DFT results

V2CoNiO6 (space group No. 1) by r2SCAN+rVV10 → calculated energy gap 0.22 eV
BiSr3O3Br3 (space group No. 160) by HSEsol → calculated energy gap 5.22 eV
LaBiOS2 (space group P4/nmm) by r2SCANh → calculated energy gap 1.40 eV [observed: band gap 1.0 eV (tetragonal layered, CeOBiS2 type, powder, diffuse reflectance)]
CdEuSi (space group No. 186) by r2SCAN meta-GGA → calculated energy gap 0.00 eV
GaBr3 (space group No. 14) by HSE06 hybrid DFT → calculated energy gap 4.51 eV
Rh3Gd (space group No. 194) by r2SCAN meta-GGA → calculated energy gap 0.00 eV
NdNi2As2 (space group P4/nmm) by DFT (PBE) (remark: 4f levels left out) → calculated energy gap 0.00 eV
TaHg2KF6 (space group No. 225) by HSE06 hybrid DFT → calculated energy gap 4.10 eV
KSc2InSe4 (space group P2/m) by HSE06 hybrid DFT → calculated energy gap 1.05 eV
Ta2In2SrO7 (space group No. 139) by HSE06 hybrid DFT → calculated energy gap 2.26 eV
WRu2B (space group Cmcm) by r2SCAN meta-GGA → calculated energy gap 0.00 eV
α-LiSiON by HSE06 hybrid DFT → calculated energy gap 7.14 eV
VLi3S4 (space group No. 215) by evGW0 → calculated energy gap 4.55 eV
RbBiSe2 (space group R-3m) by DD-r2SCANH with spin-orbit coupling → calculated energy gap 1.39 eV
InLu2F7 (space group No. 65) by HSE06 hybrid DFT → calculated energy gap 5.21 eV
BaY2PdO5 (space group P4/mbm) by r2SCAN+rVV10 → calculated energy gap 2.55 eV
Hg3Te2Se (space group No. 5) by G0W0 with spin-orbit coupling → calculated energy gap 1.04 eV
Ir2Co2Fe (space group No. 160) by r2SCAN meta-GGA → calculated energy gap 0.00 eV
Cs2K2OsO4 (space group C2/m) by r2SCAN meta-GGA → calculated energy gap 0.82 eV
VCuK2S4 (space group No. 70) by HSE06 hybrid DFT → calculated energy gap 2.29 eV
RuThP (space group No. 187) by r2SCAN+rVV10 → calculated energy gap 0.00 eV
Pb3Ag2Se4 (space group No. 166) by HSE06 hybrid DFT → calculated energy gap 0.95 eV
Sc2CaTe4 (space group No. 166) by DFT (PBE) → calculated energy gap 0.88 eV
K3BaC5N3 (space group No. 38) by GW (G0W0 from HSE06) → calculated energy gap 5.67 eV
AcICl3 (space group No. 4) by r2SCAN+rVV10 → calculated energy gap 1.82 eV
CrZrB4 (space group No. 65) by r2SCAN meta-GGA → calculated energy gap 0.00 eV
RuTeSe (space group No. 10) by r2SCAN meta-GGA → calculated energy gap 0.00 eV
Li2FeTeO6 (space group Pc) by r2SCAN meta-GGA → calculated energy gap 0.95 eV
Sr5BaO6 (space group No. 123) by HSE06 hybrid DFT → calculated energy gap 3.62 eV
AuAgRb2I6 (space group No. 4) by r2SCAN+rVV10 → calculated energy gap 0.49 eV
TiOF2 (space group I4122) by r2SCAN+U → calculated energy gap 3.84 eV [observed: TiOF2 (cubic, Pm-3m): band gap 2.97 eV (powder, UV-Vis diffuse reflectance)]
AuAgI2 (space group No. 154) by HSE06 hybrid DFT → calculated energy gap 2.95 eV